Simulation summary

As measured, AgGaTe2 (I-42d) has a volume of 29.51 Å³/atom (diffraction). With PW91, we obtain for AgGaTe2 [I-42d] a cell volume per atom of 31.6 Å³ per atom.
Experimentally, NbN (P63/mmc) has a volume of 10.55 Å³/atom (diffraction). Calculations on delta′-NbN with RPBE yield a cell volume per atom of 10.9 Å³ per atom.
Calculations on ordered Cd₀.₅Hg₀.₅S [R3m] (uniaxial strain ∥ [112̄0]: +0.5%) with PET-MAD-S 1.6 (machine-learned potential) yield a cell volume per atom of 25.8 Å³ per atom.
With PW91, we obtain for Ba3 O9 Ti2 Zr1 [Cmmm] (uniaxial strain ∥ [100]: +0.8%) (remark: doubtful: the result may have an error that comes from the set-up or the analysis) a m_e* of 0.63 m_0.
Calculations on ordered AlP₀.₃₇₅As₀.₆₂₅ [Cm] (46% unlike-species pairs, Cm ordering) with WC (remark: doubtful) yield a m_e* of 0.32 m_0.
Experiment gives MnNi2Sb (Fm-3m) a = 6.027 Å (L2_1 Heusler austenite). With PBE, we obtain for L21 MnNi₂Sb a ρ_calc of 8.763 g cm⁻³, a mean nearest-neighbour distance of 2.625 Å, a cell length a of 6.063 Å and an average nearest-neighbor distance at the 8-coordinate Ni site of 2.625 Å.
With EAM (force field), we obtain for purple plague (AuAl₂) [Fm3̄m] (uniaxial strain ∥ [001]: +1.6%) (remark: without LO-TO splitting) a highest Γ-point phonon frequency of 196 cm-1.
As measured, S2 W1 (single layer, P63/mmc) has a hole mass of 0.4 m_e (monolayer, film, 110 K, ARPES). Calculations on S2 W1 [P6₃/mmc] (ε = +2.4% along [112̄0], all other strain components zero) with GFN1-xTB (tight binding) yield an orientationally averaged effective hole mass (harmonic average) of 0.618 m_0, an E(ε) − E(0) of 5.868 meV/atom and a σ_uniaxial (tensile > 0) of 4.449 GPa.